Formula, Space group, System, Functional, Remark, Result, lab value
NiSi2, Fm-3m, at 20 GPa, DFT (PBEsol), -, "density of electronic states g(E) within roughly 0.2 eV on either side of the Fermi level 0.283 states/eV per atom; average Fermi velocity 5.910 10⁵ m/s; orientationally averaged unscreened plasma frequency 5.309 eV; bulk resistivity × MFP, directional mean 13.39 10⁻¹⁶ Ω m²", NiSi2 (Fm-3m) at ambient pressure: plasma energy 4.6 eV
CsCl-type ruthenium monoaluminide, -, biaxially strained by -1.5% in the (111) plane, DFT (PBE), -, "density of electronic states g(E) within roughly 0.2 eV on either side of the Fermi level 0.790 states/eV per atom; average Fermi velocity 5.556 10⁵ m/s; orientationally averaged unscreened plasma frequency 7.851 eV; free-carrier plasma energy in the ab plane 7.911 eV; ωp ∥ c 7.730 eV; bulk resistivity × MFP, directional mean 5.518 10⁻¹⁶ Ω m²", -
nickeline (NiAs), P63/mmc, +1.5% uniaxial strain along [0001], r2SCAN meta-GGA, -, "density of electronic states g(E) within roughly 0.2 eV on either side of the Fermi level 0.455 states/eV per atom; average Fermi velocity 6.567 10⁵ m/s; orientationally averaged unscreened plasma frequency 6.734 eV; free-carrier plasma energy in the ab plane 6.620 eV; ωp ∥ c 6.957 eV; bulk resistivity × MFP, directional mean 8.405 10⁻¹⁶ Ω m²", -
tetragonal diplatinum silicide, -, -, r2SCAN meta-GGA, -, "density of electronic states g(E) within roughly 0.2 eV on either side of the Fermi level 0.235 states/eV per atom; average Fermi velocity 11.15 10⁵ m/s; orientationally averaged unscreened plasma frequency 7.415 eV; free-carrier plasma energy in the ab plane 6.199 eV; ωp ∥ c 9.385 eV; bulk resistivity × MFP, directional mean 10.88 10⁻¹⁶ Ω m²", -
3R-calcium disilicide, R-3m, uniaxially strained by +1.2% along [1-100], DFT (PBEsol), -, "density of electronic states g(E) within roughly 0.2 eV on either side of the Fermi level 0.251 states/eV per atom; average Fermi velocity 4.111 10⁵ m/s; orientationally averaged unscreened plasma frequency 2.499 eV; bulk resistivity × MFP, directional mean 37.94 10⁻¹⁶ Ω m²; energy difference ΔE with respect to the unstrained lattice 1.084 meV per atom; stress along the uniaxial loading direction (positive for tension) 1.351 GPa", -
MgCNi3, Pm-3m, -, r2SCAN meta-GGA, -, "density of electronic states g(E) within roughly 0.2 eV on either side of the Fermi level 0.841 states/eV per atom; orientationally averaged unscreened plasma frequency 3.486 eV; bulk resistivity × MFP, directional mean 10.86 10⁻¹⁶ Ω m²", "plasma energy 2.11 eV (polycrystal, 300 K, Drude-Lorentz fit to infrared conductivity)"
TaIrRh2, P4/mmm, -, DFT (PBEsol), -, density of electronic states g(E) within roughly 0.2 eV on either side of the Fermi level 0.455 states/eV per atom; average Fermi velocity 5.678 10⁵ m/s; polycrystalline shear modulus in the Voigt-Reuss-Hill approximation 187.5 GPa; Young's modulus (Voigt–Reuss–Hill average) 469.4 GPa; elastic stiffness c11 497.4 GPa; elastic stiffness c12 237.2 GPa, -
C15 LaMg2, Fd-3m, -, r2SCAN meta-GGA, -, density of electronic states g(E) within roughly 0.2 eV on either side of the Fermi level 0.788 states/eV per atom, -
TaVMoC2, R3m, -, AM05, -, density of electronic states g(E) within roughly 0.2 eV on either side of the Fermi level 0.626 states/eV per atom, -
RuW2MoC4, Pmm2, -, DFT (PBE), -, density of electronic states g(E) within roughly 0.2 eV on either side of the Fermi level 0.391 states/eV per atom, -
CaC2-type yttrium dicarbide, -, under +1.5% shear between [001] and [100], DFT (PBE), -, density of electronic states g(E) within roughly 0.2 eV on either side of the Fermi level 0.255 states/eV per atom; average Fermi velocity 9.319 10⁵ m/s, -
fluorite-type cobalt disilicide, -, uniaxially strained by +0.75% along [001], WC, -, density of electronic states g(E) within roughly 0.2 eV on either side of the Fermi level 0.337 states/eV per atom; average Fermi velocity 7.564 10⁵ m/s, -
kotulskite (palladium monotelluride), -, biaxially strained by -0.75% in the (0001) plane, r2SCAN meta-GGA, -, density of electronic states g(E) within roughly 0.2 eV on either side of the Fermi level 0.492 states/eV per atom; average Fermi velocity 5.858 10⁵ m/s; energy difference ΔE with respect to the unstrained lattice 1.175 meV per atom; average in-plane stress (tensile positive) -1.182 GPa, -
epsilon-dititanium nitride, P42/mnm, biaxially strained by +3.6% in the (001) plane, DFT (PBE), -, density of electronic states g(E) within roughly 0.2 eV on either side of the Fermi level 0.519 states/eV per atom; energy difference ΔE with respect to the unstrained lattice 39.94 meV per atom; average in-plane stress (tensile positive) 13.47 GPa, -
B2 MgAg, Pm-3m, -, rSCAN, -, density of electronic states g(E) within roughly 0.2 eV on either side of the Fermi level 0.271 states/eV per atom; average Fermi velocity 13.21 10⁵ m/s, -
fcc platinum, -, uniaxially strained by +3% along [110], DFT-LDA, -, "density of electronic states g(E) within roughly 0.2 eV on either side of the Fermi level 1.676 states/eV per atom; average Fermi velocity 4.511 10⁵ m/s; orientationally averaged unscreened plasma frequency 9.097 eV; bulk resistivity × MFP, directional mean 3.514 10⁻¹⁶ Ω m²; energy difference ΔE with respect to the unstrained lattice 5.944 meV per atom; stress along the uniaxial loading direction (positive for tension) 3.615 GPa", "unstrained Pt (Fm-3m): plasma energy 6.6 eV (300 K, infrared Drude fit)"
alpha-molybdenum diboride, P6/mmm, -, r2SCAN+SOC, -, density of electronic states g(E) within roughly 0.2 eV on either side of the Fermi level 0.474 states/eV per atom; average Fermi velocity 6.668 10⁵ m/s, -
B2 YAu, -, -, DFT (PBE), -, density of electronic states g(E) within roughly 0.2 eV on either side of the Fermi level 0.594 states/eV per atom; average Fermi velocity 6.125 10⁵ m/s, -
NbWCN, P3m1, -, DFT (PBEsol), -, "density of electronic states g(E) within roughly 0.2 eV on either side of the Fermi level 0.139 states/eV per atom; orientationally averaged unscreened plasma frequency 2.087 eV; free-carrier plasma energy in the ab plane 2.251 eV; ωp ∥ c 1.712 eV; bulk resistivity × MFP, directional mean 41.65 10⁻¹⁶ Ω m²; product of resistivity and electron mean free path in the ab plane 37.12 10⁻¹⁶ Ω m²", -
fluorite-type titanium(II) hydride, -, biaxially strained by -4.5% in the (001) plane, DFT (PBEsol), -, "density of electronic states g(E) within roughly 0.2 eV on either side of the Fermi level 0.286 states/eV per atom; average Fermi velocity 2.908 10⁵ m/s; orientationally averaged unscreened plasma frequency 3.163 eV; free-carrier plasma energy in the ab plane 3.357 eV; ωp ∥ c 2.735 eV; bulk resistivity × MFP, directional mean 17.88 10⁻¹⁶ Ω m²", -
LiPdAl2, Fm-3m, -, DFT (PBEsol), -, density of electronic states g(E) within roughly 0.2 eV on either side of the Fermi level 0.224 states/eV per atom; average Fermi velocity 10.73 10⁵ m/s; polycrystalline shear modulus in the Voigt-Reuss-Hill approximation 61.58 GPa; Young's modulus (Voigt–Reuss–Hill average) 156.6 GPa; elastic stiffness c11 151.9 GPa; elastic stiffness c12 95.29 GPa, -
Ti4V2CN, P-3m1, on the lattice of Ti4Al2CN, r2SCAN meta-GGA, -, density of electronic states g(E) within roughly 0.2 eV on either side of the Fermi level 1.108 states/eV per atom, -
bcc elemental sodium, -, -, DFT (PBE), -, "density of electronic states g(E) within roughly 0.2 eV on either side of the Fermi level 0.465 states/eV per atom; average Fermi velocity 10.49 10⁵ m/s; orientationally averaged unscreened plasma frequency 6.037 eV; bulk resistivity × MFP, directional mean 13.98 10⁻¹⁶ Ω m²", "plasma energy 5.71 eV (bcc, optical)"
ZrW2, Fd-3m, -, PBE+rVV10L, -, density of electronic states g(E) within roughly 0.2 eV on either side of the Fermi level 0.466 states/eV per atom, -
Ti3Sb, Pm-3n, -, RPBE, -, density of electronic states g(E) within roughly 0.2 eV on either side of the Fermi level 1.756 states/eV per atom, -
B1 cadmium monoxide, -, under 6 GPa, WC, doubtful, density of electronic states g(E) within roughly 0.2 eV on either side of the Fermi level 0.040 states/eV per atom, -
ZrS (zirconium monosulfide), P4/nmm, under +2.25% shear between [100] and [001], AM05, -, density of electronic states g(E) within roughly 0.2 eV on either side of the Fermi level 0.653 states/eV per atom; energy difference ΔE with respect to the unstrained lattice 0.790 meV per atom; shear stress 0.769 GPa, -
TiAl3-type TaNi3, -, -, WC, -, density of electronic states g(E) within roughly 0.2 eV on either side of the Fermi level 0.372 states/eV per atom; average Fermi velocity 4.396 10⁵ m/s, -
RuCuAl4, I422, -, DFT (PBE), -, density of electronic states g(E) within roughly 0.2 eV on either side of the Fermi level 0.489 states/eV per atom, -
W5Ti3, R32, in the unit cell of W5Mo3, r2SCAN meta-GGA, -, density of electronic states g(E) within roughly 0.2 eV on either side of the Fermi level 1.037 states/eV per atom, -
Be5Pd, F-43m, -, r2SCAN meta-GGA, -, density of electronic states g(E) within roughly 0.2 eV on either side of the Fermi level 0.139 states/eV per atom, -
Cu3Sn, P63/mmc, -, r2SCAN meta-GGA, -, density of electronic states g(E) within roughly 0.2 eV on either side of the Fermi level 0.247 states/eV per atom, -